formula & space group & case & experimental value & functional & remark & result \\
\hline
PbO2 & I4/m & -4.5% uniaxial strain along [110], other dimensions held & unstrained PbO2 (P42/mnm): highest zone-centre phonon = 653 cm⁻¹ (Raman) & PBEsol & without LO-TO splitting & top zone-centre optical mode 641 cm-1 \\
rhombohedral Cd1 Mg1 O2 & R3m, #160 & - & - & PBEsol & - & B0 108 GPa \\
tetragonal Mg1 Sr2 Zn1 & P4/mmm, #123 & applied [100]–[001] shear of +3.38% & - & HISS & without LO-TO splitting & top zone-centre optical mode 168 cm-1 \\
bromellite (beryllia) & - & under 6 GPa pressure & BeO (P63mc) at ambient pressure: band gap = 10.6 eV & DD-r²SCANH & - & calculated electronic band gap 11.82 eV \\
Ti2CN & Pnnm & - & - & r2SCAN & - & resistivity ρ at 300 K 52.6 μΩ cm \\
orthorhombic Au1 Br2 Cs2 I1 Rb2 & Cmmm, #65 & - & - & PBEsol & - & transverse elastic wave velocity in the polycrystal 1.139 km s⁻¹; Debye temperature from elastic constants 106.0 K \\
wurtzite beryllium sulphide & P63mc, #186 & - & - & PET-MAD-S 1.6 (machine-learned potential) & - & direction-averaged lattice contribution to the thermal conductivity at 300 K 127.3 W/m·K; 300 K lattice thermal conductivity (LTC) transverse to the c axis 131.9 W/m·K; lattice thermal conductivity parallel to c (300 K) 117.9 W/m·K; isotopically pure lattice thermal conductivity κ_pure at 300 K, averaged over x, y and z 136.2 W/m·K \\
Ga3P2As & P-4m2 & - & - & PET-OMat-S (machine-learned potential) & - & cell volume per atom 21.8 Å3/atom \\
cubic Al1 In1 Ni1 & F-43m, #216 & - & - & HSE06 & - & ω_max(Γ) of the simulation cell 250.5 cm-1; energy relative to the composition-weighted average of NiIn2 and NiAl2 in their Fm-3m forms 67.28 meV per atom \\
trigonal O8 Sn1 Sr1 V2 & P-3m1, #164 & - & - & PBEsol & - & cell volume per atom 15.3 Å3/atom \\
Ag2CuAsS4 & I-42m & - & - & HSE06 & - & calculated electronic band gap 1.29 eV \\
orthorhombic Fe3 Se1 & Cmcm, #63 & - & - & PBEsol+SOC & - & calculated electronic band gap 0.00 eV \\
orthorhombic Ge1 Si1 & Fmmm, #69 & under 3 GPa pressure & - & PET-OMAD-S (machine-learned potential) & - & frequency of the lowest Γ-point optical mode (negative values denote imaginary frequencies) 101.4 cm-1 \\
trigonal Al3 Cu1 Ni1 Ru1 & P3m1, #156 & - & - & optPBE-vdW & - & electronic density of states near the Fermi level (within about 0.2 eV) 0.525 states/eV per atom \\
Pd2Cu3In & P-62m & - & - & r2SCAN & - & phonon resistivity ρph perpendicular to c at T = 300 K 5.774 μΩ cm; phonon contribution to the c-axis resistivity at 300 K 5.976 μΩ cm; electron-phonon coupling strength λ 0.276; mean free path of electrons at 300 K 15.54 nm \\
rhombohedral Ga1 La4 Zn3 & R-3m, #166 & - & - & PBEsol & - & elastic stiffness c33 105.1 GPa; elastic stiffness c44 23.35 GPa; Poisson's ratio νH in the Hill approximation 0.285; polycrystalline longitudinal sound velocity 3.646 km s⁻¹; transverse elastic wave velocity in the polycrystal 2.000 km s⁻¹; Debye temperature from elastic constants 226.5 K \\